Compound & Space group & Theory & V/N [A^3/atom] & observed \\
\hline
Co3Nb3GeSi2 & P-6 & rVV10 & 14.0 & - \\
dibismuth tetroxide & P4_2/mnm & MACE-MPA-0 (machine-learned potential) & 15.9 & BiO2 (P21/m): volume = 23.80 Å³/atom (298 K, diffraction) \\